- HfV3O8 (Pmmm), +4.5% biaxial strain in the (001) plane: DFT-PBEsol net moment 0.2 μB per atom
- FeB-type YNi (Pnma): DFT-PBE volume 20 Å³ per atom [experiment: volume 20.34 Å³/atom (diffraction)]